Calculated properties

Compound  Space group  System  Functional  Remark  Result  measured
FeBNP  P-6m2  -  SCAN  not the ground state  net magnetization 0.93 μB per atom  -
gallium aluminum phosphide (GaAl4P5)  I-4m2  biaxially strained by +1% in the (001) plane  DFT (PBE)  without LO-TO splitting  maximum zone-center phonon frequency (no LO-TO splitting) 459 1/cm  -
lead zinc sulfide (PbZnS2)  Cm  -  DFT (PBEsol)  -  hole effective mass mh* harmonically averaged over directions 0.432 m0  -
MgCd3S2Se2  Amm2  +2.4% biaxial strain in the (010) plane  hybrid DFT (HSE06)  -  theoretical minimum direct band gap 2.000 eV  -
tungsten molybdenum nitride (WMo5N6)  C2/m  -  PET-OMAD-S (machine-learned potential)  -  E_form -0.59 eV per atom  -
Ga3P2Sb  P3m1  -2% biaxial strain in the (0001) plane  DFT (PBEsol)  -  theoretical band gap 0.00 eV  Ga3P2Sb (alloy, F-43m): band gap = 1.7 eV (film, spectroscopic ellipsometry)
matlockite-type SrFCl  -  -  PET-OMat-S (machine-learned potential)  -  minimum optical phonon frequency ω_min at the Γ point (imaginary modes negative) 99.30 1/cm  -
yttrium scandium indium nitride (YSc2In3N6)  P3m1  biaxially strained by +1% in the (0001) plane  WC  -  theoretical band gap 1.30 eV  -